Calculated properties

Calculations on tetragonal As1 In4 S3 (I4/mmm) with DFT-r2SCAN yield a formation enthalpy of -0.51 eV per atom.

With DFT-r2SCAN, we obtain for Cs3K2GeO3(NH)(NH2) (Pc) a formation enthalpy of -1.03 eV per atom.

With r²SCAN+rVV10, we obtain for monoclinic Au3 P5 W2 (P2_1/m) a formation enthalpy of -0.07 eV per atom.

Calculations on orthorhombic Ge3 La1 Sc2 (Pnma) with DFT-r2SCAN yield a formation enthalpy of -0.73 eV per atom.

With r²SCAN+U+rVV10, we obtain for monoclinic O4 Pb3 Ti1 (Pm) a formation enthalpy of -1.87 eV per atom.

With HSEsol, we obtain for tetragonal Al2 Ge1 S1 (I-42d) a formation enthalpy of -0.48 eV per atom.

With DFT-r2SCAN, we obtain for hexagonal Fe1 Mn3 Nb1 Ti1 (P6_3mc) a formation enthalpy of -0.06 eV per atom.

Calculations on orthorhombic Ba2 Sb2 Te5 (C222_1) with DFT-r2SCAN yield a formation enthalpy of -0.91 eV per atom.

Calculations on monoclinic Au1 Nb1 Se4 (C2/m) with r²SCAN+rVV10 yield a formation enthalpy of -0.53 eV per atom.

Calculations on BiP2O6F (C2221) with r²SCAN+rVV10 yield a formation enthalpy of -2.15 eV per atom.

With DFT-r2SCAN, we obtain for orthorhombic In2 Mg1 O5 Sr1 (Pnnm) a formation enthalpy of -2.32 eV per atom.

With DFT-r2SCAN, we obtain for Co2MnGe (Fm-3m) a formation enthalpy of -0.27 eV per atom. Experiment gives Co2MnGe (Fm-3m) a formation enthalpy of -126.4 kJ/mol, or -0.3275 eV/atom (powder, 298 K, high-temperature direct synthesis calorimetry).

Calculations on monoclinic silver monoxide with r²SCAN+U yield a formation enthalpy of -0.23 eV per atom. In the lab, AgO (P21/c) shows a formation enthalpy of -3 kcal/mol (298 K).

With r²SCAN+U+rVV10, we obtain for monoclinic Fe1 La1 O5 Sn1 (P2_1/c) a formation enthalpy of -2.39 eV per atom.

Calculations on orthorhombic Ag1 Cu2 Sn1 (Pmmn) with DFT-r2SCAN yield a formation enthalpy of 0.08 eV per atom.

Calculations on trigonal Cs2Pt (cesium platinide) (P-3m1) with DFT-r2SCAN yield a formation enthalpy of -0.01 eV per atom.